DFT results

r²SCAN predicts that tetragonal zirconium niobium carbide (Zr2NbC3) (I4/mmm) has a density of 6.945 g/cm^3, an average nearest-neighbor distance of 2.270 Å, a unit cell dimension a of 3.278 Å, a length of lattice vector c of 13.86 Å and a ⟨d_NN⟩ (Nb site, 6-fold coordination) of 2.295 Å. DSH predicts that tetragonal GaPO4 (gallium(III) phosphate) (I-4) (uniaxial [110] strain of +1.5%, laterally clamped) has a computed VBM–CBM gap of 9.85 eV. When unstrained GaPO4 (P3121) is measured, the band gap is 7.1 eV. LDA gives tetragonal intermetallic TaPd2Ni (P4/mmm) (under biaxial strain of -1.2% in the (001) plane) a V/N of 13.6 Å³/atom. PET-OMat-S (machine-learned potential) predicts that Au2SnSb (R-3m) (+0.75% biaxial strain in the (11-20) plane) has a V/N of 23.8 Å³/atom. MACE-MPA-0 (machine-learned potential) gives tetragonal copper zinc gallium telluride (CuZn2GaTe4) (I-42m) (under biaxial strain of +1.6% in the (100) plane) (remark: without LO-TO splitting) a top zone-centre optical mode of 182 cm^-1. r²SCAN gives V2Au (C2/m) (-0.8% uniaxial strain along [001]) a DOS near E_F (about ±0.2 eV) of 0.946 states/eV per atom, an E(ε) − E(0) of 0.326 meV/atom and a σ_uniaxial (tensile > 0) of -0.817 GPa. HISS predicts that tetragonal intermetallic LaYSn2 (P4/mmm) (remark: without LO-TO splitting) has a top zone-centre optical mode of 146 cm^-1. r²SCAN gives hexagonal molybdenum ruthenium aluminum carbide (Mo6RuAlC4) (P-6m2) a DOS near E_F (about ±0.4 eV) of 0.637 states/eV per atom.